- scheelite calcium tungstate: DFT-PBE atomic volume 13.6 Å³ per atom [measured: volume 13.03 Å³/atom (diffraction)]
- CoPdSi2 (P21): DFT-PBEsol atomic volume 12.2 Å³ per atom
- BiAlS3 (P3m1): PBE+D4 atomic volume 23.6 Å³ per atom
- AlTaO4 (P2/c): CHGNet 0.3.0+D3(BJ) (machine-learned potential) atomic volume 10.1 Å³ per atom [measured: AlTaO4 (C2/m): volume 11.73 Å³/atom (diffraction)]
- orthorhombic ordered Sn₀.₅Si₀.₅O₂ (Cmmm): rigid-ion Morse (force field) atomic volume 10.1 Å³ per atom
- monoclinic SiGe₂N₄ (P2₁/m): SevenNet-0 (machine-learned potential) atomic volume 11.9 Å³ per atom
- L10 PdAu: DFT-PBEsol atomic volume 15.7 Å³ per atom
- rhombohedral ordered CdSe₀.₅Te₀.₅ (R3m): DFT (LDA) atomic volume 30.5 Å³ per atom
- tetragonal LaSi₂TaO₈ (I4̄m2): DFT-r2SCAN atomic volume 11.8 Å³ per atom
- Ba2SrZrTi2O9 (P-3m1): DFT-PBEsol atomic volume 13.0 Å³ per atom
- rhombohedral ordered ScAl₀.₅Ga₀.₅O₃ (R3): SevenNet-0 (machine-learned potential) atomic volume 10.5 Å³ per atom
- monoclinic ordered Hf₀.₅Zr₀.₅S₂ (C2/m): PET-OMAD-S+D3(BJ) (machine-learned potential) atomic volume 20.4 Å³ per atom
- orthorhombic TiVO₄ (Cmmm): DFT-PBE atomic volume 10.4 Å³ per atom
- InGaAl2N4 (Pm): MACE-MPA-0 (machine-learned potential) atomic volume 12.1 Å³ per atom
- NaAuSe (P63/mmc): r2SCAN+D3(BJ) atomic volume 22.0 Å³ per atom
- tetragonal Y₃InP₂N₂ (P4/mmm): DFT-r2SCAN atomic volume 18.7 Å³ per atom
- HfO2 (P42/nmc): optB88-vdW atomic volume 11.3 Å³ per atom [measured: HfO2 (P21/c): volume 11.53 Å³/atom (diffraction)]
- orthorhombic ordered W₀.₅Mo₀.₅S₂ (Cmmm): PET-MAD-S 1.6 (machine-learned potential) atomic volume 18.1 Å³ per atom
- tetragonal ordered BaZr₀.₅Ti₀.₅O₃ (P4/mmm): SevenNet-0 (machine-learned potential) atomic volume 14.3 Å³ per atom
- cubic lithium oxide (Li₂O) (Fm3̄m): DFT-PBE atomic volume 8.3 Å³ per atom [measured: volume 8.18 Å³/atom (diffraction)]
- rocksalt indium nitride: MACE-MPA-0 (machine-learned potential) atomic volume 12.9 Å³ per atom [measured: InN (P63mc): volume 15.39 Å³/atom (diffraction)]
- cubic Zr₄C₃N (Pm3̄m): DFT-r2SCAN atomic volume 12.8 Å³ per atom
- cubic ordered SrTe₀.₇₅S₀.₂₅ (Pm3̄m): MACE-MPA-0 (machine-learned potential) atomic volume 35.6 Å³ per atom
- tuite (Ca₃P₂O₈): MACE-MPA-0 (machine-learned potential) atomic volume 11.9 Å³ per atom [measured: volume 11.42 Å³/atom (diffraction)]
- monoclinic Si₂C₃ (C2/m): Tersoff (force field) (remark: doubtful: it relaxed to a cell whose proportions differ from the given one's by over 8%) atomic volume 9.6 Å³ per atom
- alpha-quartz silica (P3₂21): DFT-PBEsol atomic volume 12.9 Å³ per atom [measured: volume 12.57 Å³/atom (diffraction)]
- tetragonal rhodium dioxide (RhO₂) (P4₂/mnm): DFT-PBE atomic volume 10.7 Å³ per atom
- orthorhombic AgCuNiSn (Pmn2₁): DFT-PBE atomic volume 15.5 Å³ per atom
- zincblende Sn₀.₅Ge₀.₅: DFT-PBE atomic volume 30.0 Å³ per atom
- monoclinic HfSnO₄ (P2₁/m): DFT (LDA) atomic volume 11.1 Å³ per atom
- CeLaTe6 (Amm2): PBE+D3(BJ) atomic volume 30.3 Å³ per atom
- orthorhombic ordered GaAs₀.₈Sb₀.₂ (Imm2): DFT-PBEsol atomic volume 24.1 Å³ per atom